Task: estimate the rev-vdW-DF2 result for YZnTlC2 (P-4m2, no. 115).
Answer: formation energy per atom 0.8 eV atom⁻¹

Q: What does PET-OMat-S (machine-learned potential) give for vacancy-ordered double perovskite Rb2PdI6 (+3% [111] uniaxial strain)?
A: The strain-induced change in total energy is 1.504 meV/atom and the applied uniaxial stress (σ > 0 for tension) is 0.368 GPa.

Q: What does GGA-PBEsol give for Mg2CdZn3O6 (Pmmm, no. 47) (biaxial ε_∥ = -0.8%, (001) plane)?
A: The strain-induced change in total energy is 1.381 meV/atom and the mean in-plane normal stress in the tension-positive convention is -2.477 GPa.

Task: estimate the LDA result for Ca2BiTaO6 (I4/m, no. 87).
Answer: theoretical density 6.945 g/cm^3, avg. NN distance r_NN 2.088 Å, unit cell dimension a 5.697 Å, unit cell dimension c 8.341 Å and average nearest-neighbor distance at the 8-coordinate Ca site 2.655 Å

Task: estimate the GGA-PBEsol result for GaAlNP (Pmc21, no. 26) (biaxial ε_∥ = +0.75%, (001) plane).
Answer: cell volume per atom 15 Å³/atom

Q: What does r²SCAN give for HfWO5 (Pmn21, no. 31) (-1% [001] uniaxial strain) (remark: doubtful)?
A: The harmonic average of the effective mass of holes over crystal directions is 1.777 m₀.

Q: What does LDA give for In4AlGaN3P3 (P3m1, no. 156)?
A: The cell volume per atom is 18 Å³/atom.

Q: What does GGA-PBEsol give for CoAg (Pm-3m, no. 221) (remark: doubtful: it includes the strain energy of another functional's geometry)?
A: The energy relative to the Cmmm phase is 50.35 meV/atom.

Q: What does GGA-PBE give for ZrVN2 (P4/mmm) (remark: doubtful: it includes the strain energy of another functional's geometry)?
A: The formation energy per atom is -1.2 eV atom⁻¹.

Q: What does RPBE give for Sr2NbSnO6 (I4/m)?
A: The formation energy per atom is -2.5 eV atom⁻¹.

Task: estimate the MACE-MPA-0+D3(BJ) (machine-learned potential) result for ordered AlAs0.5P0.5 (R3m, no. 160).
Answer: bulk modulus B 96 GPa

Q: What does GGA-PBE give for YTaO4 (P-4m2, no. 115)?
A: The wavenumber of the lowest-lying optical phonon at the Brillouin zone centre (negative if imaginary) is -176.8 cm⁻¹.

Q: What does r²SCAN give for ScNbO4 (Cmc21, no. 36) (remark: doubtful)?
A: The harmonic average of the effective mass of holes over crystal directions is 1.673 m₀.

Q: What does SevenNet-0 (machine-learned potential) give for LaPO4 (Cmcm) (remark: without LO-TO splitting)?
A: The maximum zone-center phonon frequency (no LO-TO splitting) is 1073 cm⁻¹.
As measured, LaPO4 (P21/c) has a highest zone-centre phonon of 1092 cm⁻¹ (powder, 295 K, infrared absorption).

Q: What does GGA-PBEsol give for Pd2Ni2GeSi3 (Pm, no. 6) (biaxial ε_∥ = -1.5%, (001) plane)?
A: The density of electronic states g(E) within roughly 0.2 eV on either side of the Fermi level is 0.302 states/eV per atom, the strain-induced change in total energy is 4.163 meV/atom and the mean in-plane normal stress in the tension-positive convention is -3.359 GPa.

Task: estimate the HSE06@PBE result for AlInGa4N6 (Cm, no. 8) (shear strain of +2.25% between the [100] and [010] directions).
Answer: calculated min. direct gap 2.624 eV

Task: estimate the GGA-PBE result for Sb4GaVS10 (Cm, no. 8).
Answer: first-shell ⟨d⟩ at the S site 2.452 Å

Q: What does GGA-PBE give for TaSbO5 (Amm2, no. 38)?
A: The harmonic average of the effective mass of holes over crystal directions is 2.050 m₀.

Task: estimate the GGA-PBE result for a free-standing 2D crystal of ordered W0.5Mo0.5Te2.
Answer: EA 3.7 eV

Task: estimate the r²SCAN result for Y3Sc2In3N8 (Cm, no. 8) (biaxial ε_∥ = +3%, (010) plane).
Answer: unit cell dimension a 22.64 Å, unit-cell edge length b 3.301 Å, unit cell dimension c 5.909 Å, theoretical density 6.146 g/cm^3, avg. NN distance r_NN 2.348 Å and minimum first-shell coordination distance d_min of In 2.327 Å

Q: What does HSE give for a free-standing 2D crystal of NiO (+1.6% in-plane uniaxial strain perpendicular to the shortest lattice vector)?
A: The largest local spin magnetic moment μ_spin is 1.224 μ_B.

Q: What does WC give for Ta5NbRu6 (C2/m, no. 12) (under an applied pressure of 4 GPa)?
A: The density of electronic states g(E) within roughly 0.4 eV on either side of the Fermi level is 0.840 states/eV per atom.

Task: estimate the GGA-PBE result for NbMn2 (P63/mmc) (no spin).
Answer: calculated E_gap 0.0 eV

Task: estimate the PET-OMat-S (machine-learned potential) result for Cd4Sb6ICl (C2, no. 5).
Answer: bulk modulus B 21 GPa

Q: What does MACE-MPA-0 (machine-learned potential) give for PbGeTi2O6 (P4/mmm, no. 123)?
A: The Voigt–Reuss–Hill shear modulus is 75.14 GPa, the Hill-averaged Young's modulus is 195.9 GPa, the second-order elastic constant C11 is 274.4 GPa, the second-order elastic constant C12 is 115.6 GPa, the second-order elastic constant C13 is 111.3 GPa and the second-order elastic constant C33 is 269.8 GPa.

Task: estimate the r²SCAN result for HfZrCN (P3m1, no. 156) (+1.2% [1-100] uniaxial strain).
Answer: density of electronic states g(E) within roughly 0.2 eV on either side of the Fermi level 0.289 states/eV per atom, ⟨v_F⟩ 5.494 10⁵ m/s, strain-induced change in total energy 2.258 meV/atom and applied uniaxial stress (σ > 0 for tension) 5.011 GPa

Q: What does vdW-DF-cx give for TaNbO5 (P21/m, no. 11)?
A: The calculated E_gap is 1.9 eV.

Q: What does r²SCAN give for Mg3PAs (Pmm2, no. 25) (biaxial ε_∥ = +1%, (001) plane)?
A: The strain-induced change in total energy is 1.682 meV/atom and the mean in-plane normal stress in the tension-positive convention is 1.204 GPa.

Q: What does LDA give for Ni (Fm-3m, no. 225)?
A: The magnetic moment is 0.6 μ_B/atom.
Experimentally, it has a saturation moment per atom of 0.6 μB (fcc).

Q: What does r²SCAN give for V5B2Si (I4/mcm, no. 140) (-1% [110] uniaxial strain)?
A: The cell volume per atom is 11 Å³/atom.
In experiments on unstrained V5B2Si (I4/mcm), the volume is 11.38 Å³/atom (diffraction).

Q: What does PBE+D3(BJ) give for W2Ti2S7Se (Cm, no. 8)?
A: The cell volume per atom is 18 Å³/atom.

Task: estimate the r²SCAN result for TaWNi6 (P-6m2, no. 187) (biaxial ε_∥ = -1.6%, (0001) plane).
Answer: density of electronic states g(E) within roughly 0.2 eV on either side of the Fermi level 0.475 states/eV per atom, strain-induced change in total energy 10.29 meV/atom and mean in-plane normal stress in the tension-positive convention -9.019 GPa